Simulation summary

* SnSSe (space group P63mc): rev-vdW-DF2 theoretical lowest direct band-gap energy E_dir 0.831 eV
* monoclinic HNiOCl (space group Cm), spins 120° spiral: HSE06 theoretical band gap 4.63 eV
* Zn5SnSe4Te2 (space group Pmm2): r2SCAN formation energy from the elements -0.17 eV per atom
* triclinic C3I6 (space group P-1): sX-LDA theoretical band gap 1.27 eV
* trigonal Zn2Cd4Se5Te (space group P3m1): HSE06 theoretical lowest direct band-gap energy E_dir 0.768 eV
* triclinic ZnCu2SiSSe3 (space group P1): r2SCAN direction-averaged hole mass mh (harmonic mean) 0.475 m_0
* cubic MnCrHf2 (space group Fm-3m), -3% uniaxial strain along [111]: r2SCAN DOS within ~0.2 eV of EF 0.595 states/eV per atom, mean carrier speed at the Fermi energy 3.512 10⁵ m/s, spin polarisation of the electronic states near the Fermi level -72.03 %, largest local magnetic moment (spin contribution) 2.802 Bohr magnetons, E_strained − E_unstrained 8.131 meV per atom, applied uniaxial stress (σ > 0 for tension) -5.264 GPa
* hexagonal InPt2 (space group P63/mmc), at 15 GPa: r2SCAN+SOC theoretical band gap 0.00 eV
* cubic SrVO3 (space group Pm-3m), +4.5% shear strain between [110] and [001]: rMS-RPBEl DOS within ~0.2 eV of EF 0.299 states/eV per atom, spin polarisation of the electronic states near the Fermi level 96.39 %, largest local magnetic moment (spin contribution) 1.037 Bohr magnetons, E_strained − E_unstrained 8.315 meV per atom, shear component of the stress tensor 5.145 GPa
* In2Al3As4Sb (space group Imm2): MS1 formation energy from the elements -0.38 eV per atom
* La2IrO5 (space group I4/m), +1.6% biaxial strain in the (100) plane, other dimensions held: r2SCAN DOS within ~0.4 eV of EF 0.625 states/eV per atom, E_strained − E_unstrained 6.783 meV per atom, average in-plane stress (σxx + σyy)/2 (tensile > 0) 4.652 GPa
* orthorhombic Rh2Ta (space group Cmmm), +0.75% biaxial strain in the (100) plane: r2SCAN atomic volume 15.0 Å³ per atom
* hexagonal Gd2O2S (space group P-3m1), +0.75% biaxial strain in the (11-20) plane: PBEsol (11-20) out-of-plane strain -0.621 %
* tetragonal EuLi2GeS4 (space group I-42m), +1.5% biaxial strain in the (100) plane, other dimensions held: HSE06 total magnetic moment per atom 0.88 μB per atom
* monoclinic ordered Li0.5Na0.5BiSe2 (space group P2/m): r2SCAN Debye temperature derived from elastic moduli 221.6 K
* orthorhombic Cu3Mo4 (space group Fmmm), +3.6% uniaxial strain along [001]: r2SCAN distance from molybdenum to the furthest atom in its first coordination sphere 3.076 angstrom, mean ε_trans -1.104 %
* tetragonal AlZn4Ag5 (space group P4/mmm): r2SCAN atomic volume 15.6 Å³ per atom
* monoclinic CdSn2Pb3Te6 (space group C2/m): PBEsol theoretical band gap 0.00 eV
* AlGaB4 (space group Immm): r2SCAN atomic volume 8.9 Å³ per atom
* orthorhombic Sn4Ir4MgLi (space group Pmm2), +1.5% biaxial strain in the (001) plane: PBEsol (remark: doubtful) E_strained − E_unstrained 4.240 meV per atom
* tetragonal ZnAu2Ti (space group P4/mmm): PBEsol (remark: without LO-TO splitting) highest phonon wavenumber at q = 0 (without LO–TO splitting) 229 cm⁻¹
* tetragonal FeRuSrP2 (space group I-4m2): PBEsol formation energy from the elements -0.90 eV per atom
* hexagonal Zr8Mg (space group P6/mmm): r2SCAN+SOC DOS within ~0.2 eV of EF 0.840 states/eV per atom
* AuS2Cl (space group C2221): DD-r2SCANH theoretical band gap 1.89 eV
* cubic TaK2Cl6 (space group Fm-3m): SCAN DOS within ~0.2 eV of EF 0.991 states/eV per atom
* TaWCo6 (space group I4mm): vdW-DF theoretical band gap 0.00 eV
* tetragonal Fe4YBaP4 (space group P4/mmm), at 3 GPa: PBEsol C33 163.4 GPa, C44 91.75 GPa, Poisson's ratio (Hill) 0.220, longitudinal wave speed cL in a polycrystal 6.393 km s⁻¹, aggregate shear-wave velocity VS 3.829 km s⁻¹, Debye temperature derived from elastic moduli 511.7 K
* tetragonal Zn2BeMg2Te5 (space group I-4m2), -2.4% uniaxial strain along [110]: r2SCAN E_strained − E_unstrained 1.981 meV per atom, applied uniaxial stress (σ > 0 for tension) -0.869 GPa
* AsTe (space group Fm-3m), +2.4% shear strain between [001] and [110]: SCAN (remark: doubtful: the k-mesh, or the interpolation on it, may be too coarse) E_strained − E_unstrained 0.173 meV per atom, shear component of the stress tensor 0.210 GPa
* A15 Nb3Si (space group Pm-3n), -1.2% biaxial strain in the (111) plane: PBEsol atomic volume 15.9 Å³ per atom; vs observed: unstrained Nb3Si (Pm-3m): volume = 18.79 Å³/atom (diffraction)
* cubic Cu3ZrS4 (space group P-43m), -0.5% biaxial strain in the (001) plane: r2SCAN DOS within ~0.2 eV of EF 1.020 states/eV per atom, E_strained − E_unstrained 0.355 meV per atom, average in-plane stress (σxx + σyy)/2 (tensile > 0) -0.450 GPa
* Ba2CaRuSe6 (space group I4/m): MACE-MPA-0 (machine-learned potential) GH 19.33 GPa, isotropic Young's modulus in the Voigt–Reuss–Hill (VRH) scheme 51.16 GPa, C11 79.36 GPa, C12 49.23 GPa, C13 22.96 GPa, C33 86.60 GPa